Calculated properties

Task: estimate the r2SCAN result for CuAgAl2S3Te [Pm].
Answer: volume 22.3 Å³/atom

Q: What does PBEsol+DMFT give for monoclinic Sr₂NiI [No. 11] (in the Sr₂PtI lattice)?
A: The maximum long-time d-shell magnetic moment in the paramagnetic phase is 0.000 μB, the largest instantaneous d-shell magnetic moment is 0.446 μB and the mass enhancement m*/m is 1.001.

Task: estimate the optB86b-vdW result for RuNiAl2 [P4/mmm].
Answer: enthalpy of formation -0.68 eV per atom

Q: What does TPSS give for orthorhombic Ge₃SeTe₂ [No. 59] (remark: doubtful: it includes the strain energy of another functional's geometry)?
A: The enthalpy of formation is -0.14 eV per atom.

Q: What does TM give for monoclinic MnFe₄ [No. 12]?
A: The mean density of states in a window of roughly ±0.2 eV centred on EF is 0.791 states/eV per atom, the spin polarisation in the vicinity of the Fermi level is 41.31 % and the largest atomic spin magnetic moment is 2.194 μB.

Measurements on NiP2 (C2/c) find a volume of 14.59 Å³/atom (diffraction).
Task: estimate the PBEsol result for cubic nickel diphosphide [No. 205].
Answer: volume 13.1 Å³/atom

Q: What does r2SCAN give for rhombohedral TiWCSi [No. 160] (+2.4% isotropic strain within the (0001) plane)?
A: The mean density of states in a window of roughly ±0.2 eV centred on EF is 0.586 states/eV per atom, the Fermi-surface average of vF is 3.512 10⁵ m/s, the strain energy is 8.508 meV atom⁻¹ and the half-trace of the in-plane stress tensor (compression negative) is 4.619 GPa.

Q: What does PBEsol+D3(BJ) give for a free-standing 2D crystal of SnZnSe₂ (remark: doubtful)?
A: The CBM depth below vacuum is 3.86 eV.

Task: estimate the r²SCAN+SOC result for monoclinic Cu₄SiGeTe₆ [No. 8].
Answer: mean density of states in a window of roughly ±0.4 eV centred on EF 0.189 states/eV per atom

Q: What does PBEsol give for Hg2Tl4SeO [P2/m]?
A: The O-site bond length averaged over the 6 nearest neighbours is 2.586 Å.

Experiment gives Hf2Rh (Fd-3m) a formation enthalpy of -201 kJ/mol, or -0.693 eV per atom (give or take 0.016).
Q: What does optB86b-vdW give for Hf2Rh [I4/mmm] (remark: doubtful: it includes the strain energy of another functional's geometry)?
A: The enthalpy of formation is -0.63 eV per atom.

Task: estimate the PBEsol result for a free-standing 2D crystal of HfZrS₂Te₂ (remark: without LO-TO splitting).
Answer: highest-frequency Γ mode without LO–TO splitting 305 1/cm

Task: estimate the HSE06+D3(BJ) result for triclinic C₁₂H₁₆Cl₂AgN₄O₈ [No. 2].
Answer: volume 9.9 Å³/atom

Q: What does PBEsol give for Rb2AgLaCl6 [Fm-3m] (on the lattice of Cs2AgLaCl6)?
A: The avg. NN distance rNN is 2.908 Å and the Rb-site bond length averaged over the 12 nearest neighbours is 3.824 Å.

Task: estimate the r2SCAN result for orthorhombic Fe₂Co₂Pd₄As₃P [No. 42].
Answer: maximum first-shell bond length around phosphorus 2.317 Å

Task: estimate the PBEsol result for orthorhombic Fe₅PtPdNi [No. 38] (+1% isotropic strain within the (001) plane).
Answer: magnetic moment 1.83 μB/atom